| crystal | symmetry | case | observed | method | remark | result |
|---|---|---|---|---|---|---|
| Nb$_3$CO$_2$ | P$\bar{3}$m1, #164 | - | - | RPBE | doubtful: it includes the strain energy of another functional's geometry | ΔH$_f$ -1.06 eV atom⁻¹ |
| rutile-type zirconium oxide | - | +3.6% biaxial (001) strain at constant perpendicular cell length | unstrained ZrO2 (monoclinic, P21/c): highest zone-centre phonon 753 cm⁻¹ (powder, Raman spectroscopy) | PET-MAD-S 1.6 (machine-learned potential) | without LO-TO splitting | highest-frequency Γ mode without LO–TO splitting 704 cm-1 |
| TaVN$_2$ (tantalum vanadium nitride) | P$\bar{6}$, #174 | P = 1.5 GPa | - | PET-OMAD-S (machine-learned potential) | - | volume per atom 10.2 Å³ per atom |
| SiO2 | P6222 | +1.2% biaxial strain in the (10-10) plane | - | SevenNet-0 (machine-learned potential) | - | elastic strain energy 2.582 meV per atom; direction-averaged in-plane stress σ$_{ip}$ (positive for tension) 2.459 GPa |
| HfWO$_5$ (hafnium tungsten oxide) | Pm, #6 | ε_[100] = +1.5%, uniaxial | - | PBE | - | longest Hf–X distance (X = first-shell neighbor) 2.207 Å; mean ε$_{trans}$ -0.418 % |
| zinc-blende cadmium(II) sulfide | F$\bar{4}$3m, #216 | -1.5% biaxial (110) strain at constant perpendicular cell length | - | PBEsol | - | elastic strain energy 5.710 meV per atom; direction-averaged in-plane stress σ$_{ip}$ (positive for tension) -2.200 GPa |
| eta2-AlCu | C2/m | started as C2/m | band gap 0 eV (metallic, no gap) | PBEsol | - | calculated band gap E$_g$ 0.00 eV |
| CdZn$_3$S$_2$Se$_2$ | P3m1, #156 | ε_[1$\bar{1}$00] = -2.4%, uniaxial | - | PBE | - | a-axis lattice constant 3.950 Å; unit-cell edge length c 13.36 Å; crystallographic density D$_x$ 4.799 g/cm^3; average nearest-neighbor distance ⟨d$_{NN}$⟩ 2.428 Å; minimum first-shell coordination distance d$_{min}$ of Se 2.450 Å; longest Se–X distance (X = first-shell neighbor) 2.597 Å |